Computed values

When La2O2(SO4) (C2/c) is calculated with RPBE, the speed of sound for longitudinal waves is 4.99 km s⁻¹, the shear-wave speed is 2.45 km s⁻¹ and the Debye temp. is 333 K. Experimentally, it has a Debye temperature of 360 K (powder, calorimetric, common value for Y, La, Eu compounds, ±50 K).
We ran HSEsol on BiMg2VO6 (Pnma) and found that its computed band gap is 4.60 eV.
We ran r2SCANh on KBO2 (R-3c) and found that its computed band gap is 5.68 eV.
When half-Heusler MnNiSb is calculated with RPBE, the speed of sound for longitudinal waves is 4.69 km s⁻¹, the shear-wave speed is 2.53 km s⁻¹ and the Debye temp. is 322 K. Experimentally, it has a Debye temperature of 312 K (bulk value, inelastic neutron scattering).
When α-CaF2 is calculated with revPBE, the ε∞ is 2.22. Experiment gives it an electronic permittivity of 2.056 (at visible frequencies).
When NaB3O5 (P2_1/c) is calculated with r2SCAN0, the formation enthalpy is -2.60 eV/atom. Experimentally, NaB3O5 (P21/c) has a formation enthalpy of -2299.1 kJ/mol, or -2.6476 eV/atom (monoclinic, 298 K).
We ran hybrid DFT (HSE06) on Zn3In2S6 (P3m1) and found that its computed minimum direct band gap is 0.79 eV. Experiment gives it a band gap of 2.8 eV (optical absorption).
We ran PBE0 on TmPt3 (Pm-3m) and found that its volume per atom is 16.6 A^3/atom. When TmPt3 (Pm-3m) is measured, the volume is 16.48 Å³/atom (diffraction).
We ran r2SCAN+U on inverse spinel NiFe2O4 (Imma) (remark: with HSE06's ε∞) and found that its highest zone-center phonon frequency with LO-TO splitting is 707 cm-1.
We ran DFT-PBEsol on defect chalcopyrite ZnGa2S4 (I-4) and found that its formation enthalpy is -0.75 eV/atom.
When bcc Li is calculated with SCAN, the volume per atom is 20.9 A^3/atom. In the lab, it shows a volume of 21.61 Å³/atom (293 K, diffraction).
We ran QSGW on CaZn2P2 (P-3m1) (on the r2SCAN structure) and found that its computed minimum direct band gap is 2.36 eV.
We ran DFT (r2SCAN) on A15 Nb3Au and found that its magnetic moment is 0.17 μ_B/atom.
When NaBaP3O9 (P2_12_12_1) is calculated with B3LYP, the computed minimum direct band gap is 7.51 eV.
When RbCuZrS3 (Cmcm) (on the r2SCAN structure) is calculated with B3LYP, the computed band gap is 1.89 eV. Experiment gives RbCuZrS3 (Cmcm) a band gap of 1.44 eV (diffuse reflectance).
When cubic CaTiO3 is calculated with r2SCANh, the formation enthalpy is -3.41 eV/atom. When CaTiO3 (Pnma) is measured, the formation enthalpy is -1661 kJ/mol (298 K, Kubaschewski's thermochemical tables).